Calculated properties

DFT (LDA) gives SnCSiO6 (P2, #3) (remark: doubtful) an orientationally averaged effective hole mass (harmonic average) of 2.252 m0.
DFT (LDA) predicts that Zr2SrBaO6 (P4/mmm, #123) (+1.2% biaxial strain parallel to (001)) (remark: doubtful) has an orientationally averaged effective hole mass (harmonic average) of 1.237 m0.
DFT-PBE gives AlNO4 (P3221, #154) (remark: doubtful) an orientationally averaged effective hole mass (harmonic average) of 5.728 m0.
LAK gives manganese metagermanate ilmenite (under 5 GPa) an orientationally averaged effective hole mass (harmonic average) of 2.673 m0 and a largest local spin magnetic moment μ_spin of 4.502 Bohr magnetons. Measurements on MnGeO3 (R-3) at ambient pressure find an ordered moment of 4.6 μB (for Mn, 4.2 K, time-of-flight neutron powder diffraction).